Calculated properties

crystal & symmetry & case & theory & remark & result & experiment \\
\hline
ZrCu2As2 & No. 164 & - & HSE12s & - & calculated band gap 0.0 eV & - \\
RbTaSICl3 & P1 & - & DFT (PBEsol) & doubtful: the cell and its end members may not have kept one structure & energy of mixing from RbTaSCl4 and RbTaSI4 in the C2 structure 9.987 meV/atom & - \\
HfIn2CdO6 & No. 146 & same cell size and shape as CdIn2GeO6 & DD-r2SCANH & - & calculated band gap 4.8 eV & - \\
wurtzite CdTe & P63mc & +4.5% shear strain between [11-20] and [1-100] & DFT (PBEsol) & without LO-TO splitting & top optical phonon 146 cm-1 & unstrained CdTe (F-43m): highest zone-centre phonon 141 cm⁻¹ (Raman scattering) \\
SnGaAgO4 & No. 82 & - & DFT (r2SCAN) & doubtful & hole mass (harmonic mean over directions) 3.035 m_e & - \\
Al4SrS7 & No. 15 & - & DFT (r2SCAN) & - & lattice constant a 16.44 Å; lattice constant b 10.89 Å; lattice constant c 6.817 Å; density 2.382 g/cm³; mean distance to the nearest neighbour 2.291 Å; β of the conventional cell 106.4 ° & - \\
HgCd5S6 & No. 156 & - & DFT (PBEsol) & - & lowest optical phonon at the zone centre (negative if imaginary) 21.92 cm⁻¹; mean lattice thermal conductivity at 300 K 4.194 W/(m K); lattice thermal conductivity across the c axis at 300 K 4.946 W/(m K); mean lattice thermal conductivity at 300 K with a single isotope of each element 4.339 W/(m K) & - \\
ZrNbN2 & Pmma & - & DFT-LDA & - & density of states within about 0.2 eV of the Fermi level 0.448 states/eV per atom & - \\
In7P2As2Sb3 & No. 160 & [0001] axis strained uniaxially by -1.2% & DFT (r2SCAN) & - & mean transverse strain 0.289 % & - \\
Sn3SeS5 & R3 & -0.75% uniaxial strain along [11-20] & r2SCAN+D3(BJ) & - & energy relative to the unstrained cell 0.497 meV/atom; uniaxial stress, positive in tension -0.903 GPa & - \\
2H-WSe2 & - & sheared by +6.75% between the [1-100] and [11-20] axes & GFN1-xTB (tight binding) & - & energy relative to the unstrained cell 21.24 meV/atom; shear stress 5.324 GPa & - \\
RbCrS2 & R3m & +2% biaxial strain in the (10-10) plane, other dimensions held & DFT (PBEsol) & - & lowest optical phonon at the zone centre (negative if imaginary) 76.96 cm⁻¹ & - \\
tetragonal SiS2 & No. 122 & sheared by +2.25% between the [110] and [001] axes & DFT (r2SCAN) & without LO-TO splitting & top optical phonon 547 cm-1 & unstrained SiS2 (bulk chain structure of edge-sharing tetrahedra, Ibam): highest zone-centre phonon 630 cm⁻¹ (Raman) \\
Rh2AgCu3 & P4/mmm & on the lattice of Rh2AgZn3 & hybrid DFT (HSE06) & - & density of states within about 0.2 eV of the Fermi level 0.321 states/eV per atom; spin polarisation near the Fermi level -47.56 %; largest spin moment on one atom 0.941 μB & - \\
ordered BeZn0.5Cd0.5Te2 & No. 6 & - & optPBE-vdW & doubtful & hole mass (harmonic mean over directions) 0.318 m_e & - \\
ZrAg3F7 & No. 8 & - & DFT (PBEsol) & - & bulk modulus 39 GPa & - \\
Cu3AlCo6W2 & No. 107 & - & hybrid DFT (HSE06) & doubtful: the cell isn't fully relaxed & volume 13 Å³/atom & - \\
Ga6AlAsSb6 & Imm2 & - & DFT (r2SCAN) & - & lattice constant a 4.303 Å; lattice constant b 30.05 Å; lattice constant c 6.052 Å; density 5.308 g/cm³; mean distance to the nearest neighbour 2.600 Å; mean distance from Ga to its 4 nearest neighbours 2.634 Å & - \\
ZnRhV & No. 129 & biaxial ε∥ = -1%, (001) plane & DFT (r2SCAN) & - & energy relative to the unstrained cell 2.251 meV/atom; mean in-plane stress, positive in tension -2.636 GPa & - \\
AlGa3P3N & No. 38 & - & DFT (PBEsol) & - & lowest optical phonon at the zone centre (negative if imaginary) 72.24 cm⁻¹ & - \\
Sc2S3 & C2/c & - & DFT (PBEsol) & - & bulk modulus 65 GPa & - \\
Pt2IrCr3Zr6 & No. 65 & - & BLYP & - & density of states within about 0.4 eV of the Fermi level 0.804 states/eV per atom; spin polarisation near the Fermi level -31.38 %; largest spin moment on one atom 0.907 μB & - \\
CuInSe2 & No. 166 & same cell size and shape as YCuSe2 & PET-MAD-S 1.6 (machine-learned potential) & - & lowest optical phonon at the zone centre (negative if imaginary) 62.98 cm⁻¹ & - \\
RbCdIrBr6 & P312 & - & DFT-LDA & - & energy of formation -1.1 eV/atom & - \\
ZnZrMg & No. 129 & - & DFT (r2SCAN) & - & density 5.139 g/cm³; mean distance to the nearest neighbour 2.849 Å; lattice constant a 3.136 Å; lattice constant c 11.89 Å; mean distance from the Zr site to its 13 nearest neighbours 3.144 Å & - \\
CrRh2 & P63/mmc & - & SevenNet-l3i5 (machine-learned potential) & - & bulk modulus 208 GPa & - \\
PdPtNi2V2 & No. 25 & biaxial ε∥ = -0.5%, (100) plane & CHGNet 0.3.0 (machine-learned potential) & - & volume 13 Å³/atom & - \\
HgCa2P2 & No. 139 & - & DFT (r2SCAN) & - & volume 27 Å³/atom & - \\
B2 RuAl & Pm-3m & -0.75% biaxial strain in the (110) plane & r2SCAN+SOC & - & calculated band gap 0.0 eV & unstrained RuAl (Pm-3m): band gap 0 eV (metallic, no gap) \\
ScInS3 & P21/m & +1.5% uniaxial strain along [010] & DD-RSH-CAM & - & calculated band gap 3.4 eV & - \\
TiGaAl2 & I4/mmm & - & PET-OMat-S (machine-learned potential) & - & shear modulus (Hill average) 70.98 GPa; Young's modulus (Hill average) 171.5 GPa; elastic constant C11 174.1 GPa; elastic constant C12 92.98 GPa; elastic constant C13 37.19 GPa; elastic constant C33 200.8 GPa & - \\
AgZn2AlO4 & I-42m & - & DFT-LDA & without LO-TO splitting & top optical phonon 740 cm-1 & - \\